Task: estimate the HSE06 result for Na2ZnSiTe4 in I-4.
Answer: ΔE_f -0.61 eV atom⁻¹

Q: What does HSE06+D3(BJ) give for C18H12Br4 in P-1?
A: The atomic volume is 12.7 Å³ per atom.

Task: estimate the LDA result for W3MoS2Se4Te2 in P3m1 (remark: doubtful: it includes the strain energy of another functional's geometry).
Answer: ΔE_f -0.58 eV atom⁻¹

Task: estimate the rSCAN result for C22H8NiO6S12 in P2_1/c (pressure: 3 GPa).
Answer: harmonic average of the effective mass of holes over crystal directions 1.350 m_0

Task: estimate the SevenNet-l3i5 (machine-learned potential) result for Co7Ge3Si in P-6m2.
Answer: isotropic shear modulus μ (Hill approximation) 43.64 GPa, aggregate Young's modulus Y (VRH) 120.5 GPa, C11 258.8 GPa, C12 198.4 GPa, C13 82.74 GPa and C33 281.3 GPa

Task: estimate the TASK result for NaAlSSe in R3m.
Answer: electron effective mass 0.42 m_0

Q: What does r²SCAN give for Ti4O5 in I4/m (+2% biaxial strain in the (001) plane, other dimensions held)?
A: The nearest-neighbor distance averaged over all atoms is 2.055 Å, the d_min(Ti–first shell) is 2.031 Å and the longest center-to-vertex distance in the Ti coordination polyhedron is 2.160 Å.

Task: estimate the PBEsol+SOC result for Eu2H3Cl in P-3m1.
Answer: maximum local spin moment 6.583 μ_B and largest magnitude of the atomic orbital moment μ_L 0.112 μ_B

Q: What does HSE06 give for La4Ti3O12 in R-3 (+1.8% shear deformation between [11-20] and [1-100])?
A: The calculated E_g (direct) is 4.489 eV.
Measurements on unstrained La4Ti3O12 (R-3) find a band gap of 3.95 eV (powder, diffuse reflectance onset).

Q: What does r²SCAN give for orthorhombic Bi2Se3 in Pnma (+0.75% shear strain between [010] and [001])?
A: The calculated E_g (direct) is 1.274 eV.
As measured, unstrained Bi2Se3 (rhombohedral, R-3m) has a band gap of 0.3 eV (single crystal).

Q: What does r2SCAN+SOC give for Sc5Sb4S in I4/m?
A: The DOS within ~0.2 eV of E_F is 0.271 states/eV per atom.

Task: estimate the r²SCAN result for YSc3In2N6 in Amm2 (remark: doubtful: two programs disagree under PBEsol).
Answer: harmonic average of the effective mass of holes over crystal directions 0.743 m_0